DFT results

Task: estimate the optB88-vdW result for a neutral Pd-on-In antisite defect (PdIn) in tetragonal RhPd2In4 (I4/mmm) (28-atom supercell, referenced to the pure elements) (remark: doubtful: it includes the strain energy of another functional's geometry).
Answer: formation energy -0.46 eV

Q: What does BEEF-vdW give for monoclinic Hf2TiN2 (C2/m)?
A: The ΔE_f is -1.42 eV/atom.

Q: What does PBEsol+SOC give for orthorhombic CsKNiCl5 (Imm2)?
A: The theoretical energy band gap is 0.47 eV.

Task: estimate the EAM (force field) result for the tetragonal PtAu4Ag4(0 0 1) surface (I4/mmm) (6.2 Å slab).
Answer: surface formation energy 1.12 J/m^2

Q: What does rVV10 give for a two-dimensional structure of triclinic AgSb2F12 (P-1) (layer count 1)?
A: The cleavage energy E_cl is 0.25 J/m^2.

Task: estimate the LDA+U result for cubic Cs2KNiF6 (Fm-3m).
Answer: DOS within ~0.4 eV of E_F 0.276 states/eV per atom, spin polarisation near the Fermi level 99.97 % and maximum spin magnetic moment on a single atom 1.142 Bohr magnetons

Q: What does LDA give for a two-dimensional structure of Janus SnSSe (layer count 1) (remark: doubtful: it includes the strain energy of another functional's geometry)?
A: The ΔE_f is -0.37 eV/atom.

Task: estimate the PBEsol result for tetragonal RhPtNi2 (P4mm) (remark: without LO-TO splitting).
Answer: maximum zone-center phonon frequency (no LO-TO splitting) 263 cm^-1

Task: estimate the r2SCAN+SOC result for the orthorhombic CuHgSI(1 0 0) surface (Pna2_1) (10.6 Å slab) (remark: doubtful: it includes the strain energy of another functional's geometry).
Answer: surface formation energy 0.16 J/m^2

Task: estimate the HSE06 result for the monoclinic Pt4CuSn(0 1 0) surface (C2/m) (9.4 Å slab).
Answer: theoretical energy band gap 0.00 eV

Q: What does PBEsol give for Sn4SbP2 (R-3m)?
A: The ΔE_f is -0.04 eV/atom.

As measured, Ga2O3 (C2/m) has a volume of 10.44 Å³/atom (273 K, diffraction).
Q: What does LDA give for alpha-Ga2O3 (R-3c)?
A: The volume is 9.6 Å³/atom.

Task: estimate the MS0 result for Ti substituting for Ta in Zr2TaMoC4 (P1) (1 in 4) (remark: doubtful: the cells may differ in a second way, such as a distortion that only some of them made, so their differences needn't come from the stated change).
Answer: DOS within ~0.4 eV of E_F 0.318 states/eV per atom

Q: What does mBEEF give for the tetragonal YNiSiN(1 0 0) surface (P4/nmm) (7.2 Å slab) (remark: doubtful: it includes the strain energy of another functional's geometry)?
A: The surface formation energy is 1.69 J/m^2.

Q: What does LDA give for orthorhombic Zr3GaN (Cmcm)?
A: The DOS within ~0.4 eV of E_F is 0.615 states/eV per atom.

Task: estimate the M06-SX result for hexagonal Ba2Ga3Si (P-6m2).
Answer: DOS within ~0.4 eV of E_F 0.379 states/eV per atom

Q: What does PBEsol+U give for a (110)-oriented slab of Cs2TlMnCl6 (thickness: approx. 8 Å, indexing: ordered cell, substitution: I for outermost Cl)?
A: The DOS within ~0.2 eV of E_F is 0.220 states/eV per atom, the spin polarisation near the Fermi level is 26.86 % and the maximum spin magnetic moment on a single atom is 4.338 Bohr magnetons.

Q: What does r2SCAN give for the orthorhombic Hf2TiNi2(0 0 1) surface (Immm) (12.6 Å slab)?
A: The surface formation energy is 2.27 J/m^2.

Q: What does HISS give for a sheet of BaBi2F12 (P-1) (2 layers)?
A: The conduction-band effective mass is 1.11 m_e.

Q: What does r2SCAN+rVV10 give for S incorporated on the O sublattice (SO) (3-fold site) in monoclinic CaH2PbO2Br2 (Cm) (1 out of 8)?
A: The substitution energy E_sub is 3.03 eV.

Q: What does HSEsol give for a neutral missing Ge atom (VGe) (site 2 of 3) in monoclinic Ti4Nb4Si5Ge3 (Pm) (32 atoms per supercell)?
A: The DOS within ~0.4 eV of E_F is 0.473 states/eV per atom.

Task: estimate the HSE06 result for La incorporated on the Sc sublattice (LaSc) (7-fold site) in rhombohedral Sc4Ir3 (R-3m) (1 out of 16).
Answer: substitution energy E_sub 1.30 eV

Task: estimate the r2SCAN result for the (10-10) surface of RhPd (P-3m1) (9.4 Å film).
Answer: DOS within ~0.2 eV of E_F 1.700 states/eV per atom

Task: estimate the PBEsol result for the tetragonal Ti2Ni(0 0 1) surface (I4/mmm) (14.4 Å slab).
Answer: surface formation energy 2.59 J/m^2

Q: What does PET-MAD-S 1.6 (machine-learned potential) give for tetragonal TaWMoSi6 (I4mm) (remark: without LO-TO splitting)?
A: The maximum zone-center phonon frequency (no LO-TO splitting) is 430 cm^-1.

Q: What does r2SCAN give for orthorhombic SrTaNO2 (Pmc2_1)?
A: The bulk modulus B_0 is 166 GPa.

Task: estimate the r2SCAN result for the cubic Rb2AgNiF6(1 1 0) surface (Fm-3m) (5.9 Å slab).
Answer: net magnetization 0.10 μB per atom

Task: estimate the HSE06 result for Sc incorporated on the Pt sublattice (ScPt) in L12 TiPt3 (1 out of 24).
Answer: DOS within ~0.4 eV of E_F 0.435 states/eV per atom

Q: What does LDA give for the (001) surface of AgCuSb (P4/nmm) (12.6 Å film) (remark: doubtful)?
A: The DOS within ~0.2 eV of E_F is 0.457 states/eV per atom.

Task: estimate the PBEsol result for monoclinic MnCo4Ni8 (C2/m).
Answer: volume 10.5 Å³/atom

Task: estimate the PBEsol result for orthorhombic NpSb2 (Cmce).
Answer: lattice parameter along the a axis 6.092 angstrom, lattice constant b 6.041 angstrom, lattice parameter c 16.80 angstrom, crystallographic density D_x 10.32 g/cm3, mean nearest-neighbour distance 3.011 angstrom and shortest interatomic distance 2.941 angstrom

Task: estimate the HSE06 result for the orthorhombic CoZnSn(0 1 0) surface (Ama2) (8.1 Å slab).
Answer: electron work function 4.29 eV